First-principles data

crystal  space group  case  method  remark  volume [Å³ per atom]  measured
AuNi2Si  Fm-3m  -  SevenNet-0 (machine-learned potential)  -  12.8  -
TaMo<sub>2</sub>Pt  No. 131  -  EAM (force field)  -  16.6  -
fluorite-type AuGa<sub>2</sub>  -  under biaxial strain of +1.5% in the (001) plane  vdW-DF-C09  -  19.6  unstrained AuGa2 (Fm-3m): volume = 18.57 Å³/atom (diffraction)
hieratite (potassium hexafluorosilicate)  -  -  DFT (r2SCAN)  -  14.3  volume = 14.47 Å³/atom (diffraction)
B2 ScAg  Pm-3m  at 7.5 GPa  PET-MAD-S 1.6 (machine-learned potential)  -  18.5  ScAg (Pm-3m) at ambient pressure: volume = 19.86 Å³/atom (diffraction)
Ga<sub>2</sub>AlSbAs<sub>2</sub>  No. 119  -  PET-OMat-S (machine-learned potential)  -  25.7  -
rutile-type zinc fluoride  -  under an applied pressure of 6 GPa  PET-MAD-S 1.6 (machine-learned potential)  -  11.0  ZnF2 (P42/mnm) at ambient pressure: volume = 11.56 Å³/atom (293 K, diffraction)
B<sub>3</sub>N<sub>2</sub>P  No. 119  -  DFT (PBEsol)  -  7.6  -
HfRuPtSi<sub>2</sub>  No. 119  -  DFT (PBE)  -  15.7  -
LiIrGa<sub>2</sub>  No. 225  -  revTPSS  -  13.5  volume = 13.53 Å³/atom (diffraction)
TiRhCoAl  No. 99  -  DFT (PBEsol)  -  13.0  -
Cu3Au-type Pt<sub>3</sub>Sn  -  under biaxial strain of -1% in the (001) plane  PET-MAD-S 1.6 (machine-learned potential)  -  16.1  unstrained Pt3Sn (Pm-3m): volume = 16.00 Å³/atom (diffraction)
cubic barium stannate  -  under an applied pressure of 5 GPa  rigid-ion Morse (force field)  -  13.6  BaSnO3 (Pm-3m) at ambient pressure: volume = 13.87 Å³/atom (diffraction)
B<sub>4</sub>C<sub>3</sub>  No. 166  -  DFT (PBE)  -  6.4  -
rocksalt titanium carbide  No. 225  under biaxial strain of -0.8% in the (110) plane  PET-OMAD-S (machine-learned potential)  -  9.8  unstrained TiC (Fm-3m): volume = 10.13 Å³/atom (diffraction)
W<sub>2</sub>Mo  No. 164  -  DFT (PBEsol)  -  15.6  -
InAlN<sub>2</sub>  No. 160  under biaxial strain of +1% in the (0001) plane  PET-MAD-S 1.6 (machine-learned potential)  -  13.1  -
KTaO3  Pm-3m  -1.2% biaxial strain in the (001) plane  PET-OMAD-S (machine-learned potential)  -  12.4  unstrained KTaO3 (Pm-3m): volume = 12.69 Å³/atom (298 K, diffraction)
WMoCSi  No. 25  -  SevenNet-0 (machine-learned potential)  doubtful: it relaxed to a cell whose proportions differ from the given one's by over 8%  13.2  -
TiTaAl<sub>2</sub>  No. 139  -  DFT (r2SCAN)  -  16.2  -
sodium yttrium sulfide (NaYS<sub>2</sub>)  No. 166  -  DFT-LDA  -  21.2  volume = 22.49 Å³/atom (302 K, diffraction)
Cd<sub>2</sub>MgS<sub>2</sub>Se  No. 119  -  DFT (PBEsol)  -  25.1  -
Cu3Au-type PtCu<sub>3</sub>  -  uniaxial strain ∥ [001]: +1.2%  DFT (PBEsol)  -  12.4  -
Mg2Si  Fm-3m  -  DFT (r2SCAN)  -  21.1  volume = 21.22 Å³/atom (diffraction)
SrMg<sub>2</sub>N<sub>2</sub>  No. 164  under biaxial strain of +0.8% in the (0001) plane  PET-OMAD-S (machine-learned potential)  -  14.4  -
SrLa  P4/mmm  -  DFT-LDA  -  39.0  -
kotulskite (palladium monotelluride)  No. 194  under an applied pressure of 2 GPa  rev-vdW-DF2  -  21.9  PdTe (P63/mmc) at ambient pressure: volume = 21.17 Å³/atom (diffraction)
Hf2CN  P4/mmm  -  DFT-LDA  -  11.6  -
zincblende cadmium selenide  No. 216  -  Stillinger-Weber (force field)  -  27.7  CdSe (P63mc): volume = 28.05 Å³/atom (diffraction)
Mg<sub>3</sub>ZnO<sub>4</sub>  No. 221  -  PET-MAD-S 1.6+D3(BJ) (machine-learned potential)  -  9.3  -
aluminum nitride (AlN)  -  under an applied pressure of 6 GPa  DFT (PBE)  -  10.4  AlN (P63mc) at ambient pressure: volume = 10.43 Å³/atom (diffraction)
NbRu2Ti  Fm-3m  -  DFT-LDA  -  14.5  -